Computed values

r2SCAN+D3(BJ) run on Sc3S2 (0001) (R-3c, No. 167), 8.8-Å-thick slab finished: calculated band gap = 0.00 eV
DFT (PBEsol) run on Cr7Nb6 (10-11) (R-3m, No. 166), 8.3-Å-thick slab finished: calculated band gap = 0.00 eV
DFT (LDA) run on AlRu2Ta3 (110) (P4/mmm, No. 123), 8.4-Å-thick slab finished: calculated band gap = 0.00 eV
hybrid DFT (HSE06) run on HgZnO2 (I-42d), (110) surface, 7.0 Å film finished: calculated band gap = 2.69 eV
hybrid DFT (HSE06) run on NbTa2VC4 (11-20) (R-3m, No. 166), 4.6-Å-thick slab finished: calculated band gap = 0.00 eV
hybrid DFT (HSE06) run on In2AuPd (110) (Fm-3m, No. 225), 11.7-Å-thick slab finished: calculated band gap = 0.00 eV
hybrid DFT (HSE06) run on ZnAu4 (10-11) (R-3m, No. 166), 5.0-Å-thick slab finished: calculated band gap = 0.00 eV
hybrid DFT (HSE06) run on Nb2FeS6 (C2/m, No. 12), isolated sheet, 1L nanosheet finished: calculated band gap = 0.00 eV
hybrid DFT (HSE06) run on chalcopyrite CdSiP2 finished: calculated band gap = 2.03 eV [lab value: band gap = 2.2 eV (chalcopyrite, 298 K)]
hybrid DFT (HSE06) run on CoRuScP2 (I-4m2, No. 119) finished: calculated band gap = 0.00 eV
hybrid DFT (HSE06) run on BP (P42/mnm, No. 136) finished: calculated band gap = 1.09 eV [lab value: BP (F-43m): band gap = 2.0 eV (300 K)]
hybrid DFT (HSE06) run on MgCdZnSe3 (P63mc) finished: calculated band gap = 2.08 eV